First-principles data

According to r²SCAN, tetragonal Ba2Ca2GeSbF (I4mm, #107) has a magnetic moment of 0.00 μB per atom.
At the r²SCAN+rVV10 level, K3Au3As2 (R-3m) shows a magnetic moment of 0.00 μB per atom.
According to r²SCAN, LiTmS2 (R-3m) (remark: 4f moments left out) has a magnetic moment of 0.00 μB per atom.
At the r²SCAN+rVV10 level, tetragonal Hf4Rh4Hg3 (I4mm, #107) shows a magnetic moment of 0.04 μB per atom.
Measurements on CeRuSn (monoclinic CeCoAl-type 3c superstructure, C2/m) find a saturation moment per atom of 0.2367 μB (single crystal, along c, 1.8 K, vibrating sample magnetometry). At the r²SCAN level, CeRuSn (Pnma) (remark: the magnetic order is undecided) shows a magnetic moment of 0.00 μB per atom.
At the GGA-PBE level, Lu3HfN4 (Pm-3m) shows a magnetic moment of 0.00 μB per atom.
According to GGA-PBE, cubic Laves phase HfW2 has a magnetic moment of 0.00 μB per atom.
At the r²SCAN+rVV10 level, cubic MoH2 (Fm-3m, #225) shows a magnetic moment of 0.00 μB per atom.
According to r²SCAN, Tl2PdF4 (P4/mmm) has a magnetic moment of 0.00 μB per atom.
According to GGA-PBE, hexagonal ScRhAs (P-62m, #189) has a magnetic moment of 0.00 μB per atom.
At the r²SCAN level, Li2Er8H8S9 (P63/mmc) (remark: 4f moments left out) shows a magnetic moment of 0.00 μB per atom.
At the r²SCAN level, monoclinic LiBeSi3N5 (P21, #4) shows a magnetic moment of 0.00 μB per atom.